formula  symmetry  case  theory  remark  result  expt.
hafnium(IV) sulfide  -  neutral S-on-Hf antisite (SHf) in a sheet, supercell size: 36 atoms  LDA  doubtful  average outward movement of the atoms coordinating the defect site -0.097 Å  -
ordered Mo<sub>0.5</sub>W<sub>0.5</sub>S<sub>2</sub>  -  ultrathin sheet  GFN1-xTB (tight binding)  doubtful: the cell and its end members may not have kept one structure  mixing enthalpy ΔH<sub>mix</sub> with respect to MoS<sub>2</sub> and WS<sub>2</sub> in the same 2D structure -4.229 meV/atom  -
tetragonal Si<sub>5</sub>C  I-4m2, tetragonal  neutral Si vacancy (VSi) (site 2 of 3), Si-rich environment, 54 atoms per supercell  GGA-PBEsol  -  formation energy E<sub>f</sub> 0.85 eV  -
L12 AlCu<sub>3</sub>  -  -  PET-OMat-S (machine-learned potential)  -  mixing energy relative to Cu and Al in the Fm-3m structure -183.6 meV/atom  -
rhombohedral Zr<sub>3</sub>CN  R-3, rhombohedral  (0001) surface, 5.3 Å thin film  PET-OMat-S (machine-learned potential)  -  surface formation energy 2.65 J m-2  -
Zr3MoC4  C2/m  Sc substituting for Zr (site 2 of 2), 16.7% Sc  SCAN  -  average DOS within approximately ±0.4 eV of the Fermi level 0.271 states/eV per atom  -
orthorhombic Al<sub>4</sub>AsP<sub>2</sub>Sb  Amm2, orthorhombic  -  GGA-PBEsol  -  effective mass of electrons 0.28 mₑ  -
rhombohedral Hf<sub>2</sub>N<sub>2</sub>ClBr  R3m, rhombohedral  ultrathin sheet, 1 monolayer  r²SCAN+rVV10  doubtful  CBM depth below vacuum 4.16 eV  -
monoclinic CoPtGeSi  P2<sub>1</sub>, monoclinic  (001) surface, 11.0 Å thin film  GGA-PBEsol  -  mean distance to the closest neighbouring atom 2.359 Å; vertical distance between the film's topmost and bottommost nuclei 9.063 Å; smallest interatomic separation 2.304 Å  -
sulvanite-type copper tantalum sulfide  P-43m, cubic  neutral S-on-Cu antisite (SCu), 32-atom cell, chemical potentials of the pure elements  PET-OMat-S (machine-learned potential)  -  formation energy E<sub>f</sub> 1.38 eV  -
CoWP  Pnma  (001) surface, 13.4 Å film  GGA-PBEsol  -  average DOS within approximately ±0.2 eV of the Fermi level 0.676 states/eV per atom  -
hexagonal YSeH  P-6m2, hexagonal  (11-20) surface, 3.8 Å thin film  HSE06@PBE  -  ionization potential 6.18 eV  -
monoclinic SnSe<sub>2</sub>O<sub>6</sub>  P2<sub>1</sub>/c, monoclinic  -  GGA-PBEsol  -  mean atomic volume 15.1 Å³ per atom  -
hexagonal ordered Mg<sub>0.5</sub>Zn<sub>0.5</sub>Se  P6<sub>3</sub>mc, hexagonal  (10-10) surface, 3.6 Å thin film  PBE0@PBE  -  calculated band-gap energy 4.21 eV  -
tetragonal Ti<sub>2</sub>AgCu  P4mm, tetragonal  (110) surface, 8.9 Å thin film  GGA-PBE  -  average DOS within approximately ±0.2 eV of the Fermi level 0.883 states/eV per atom  -
TaWMo  I4mm  (100) surface, 9.5 Å film  GGA-PBEsol  -  average DOS within approximately ±0.2 eV of the Fermi level 0.951 states/eV per atom  -
orthorhombic Ti<sub>8</sub>CN<sub>3</sub>  Cmmm, orthorhombic  (100) surface, 10.4 Å thin film  GGA-PBEsol  -  mean distance to the closest neighbouring atom 2.039 Å; vertical distance between the film's topmost and bottommost nuclei 9.562 Å; smallest interatomic separation 1.988 Å  -
zinc-blende Si<sub>0.5</sub>Ge<sub>0.5</sub>  F-43m, cubic  -  PET-OMat-S (machine-learned potential)  -  longitudinal sound velocity v<sub>l</sub> (polycrystalline) 6.133 km s⁻¹; transverse elastic wave velocity in the polycrystal 3.736 km s⁻¹; Debye temperature Θ<sub>D</sub> from the average sound velocity 438.7 K  -
trigonal Al<sub>3</sub>As<sub>2</sub>Sb  P3m1, trigonal  (11-20) surface, 4.1 Å thin film  HSE  -  ionization potential 5.96 eV  -
rhombohedral ordered CdS<sub>0.5</sub>Se<sub>0.5</sub>  R-3m, rhombohedral  -  GGA-PBE  doubtful  average DOS within approximately ±0.2 eV of the Fermi level 0.103 states/eV per atom  -
tetragonal ordered Si<sub>1.5</sub>Ge<sub>0.5</sub>C  I-4m2, tetragonal  (100) surface, 8.1 Å thin film  GGA-PBE  doubtful: it includes the strain energy of another functional's geometry  surface formation energy 1.13 J m-2  -
orthorhombic dipotassium triselenide  Cmc2<sub>1</sub>, orthorhombic  (110) surface, 12.0 Å thin film  GGA-PBE  -  calculated minimum direct band gap 0.977 eV  -
orthorhombic ordered GeS<sub>0.5</sub>Se<sub>0.5</sub>  Pmc2<sub>1</sub>, orthorhombic  ultrathin sheet, 1 monolayer  LDA  -  ionization potential 4.45 eV  GeS0.5Se0.5 (alloy, Pnma): ionisation energy 5.6 eV (XPS)
monoclinic Fe<sub>4</sub>Co  C2/c, monoclinic  (001) surface, 6.6 Å thin film  r²SCAN  doubtful  average DOS within approximately ±0.2 eV of the Fermi level 1.885 states/eV per atom  -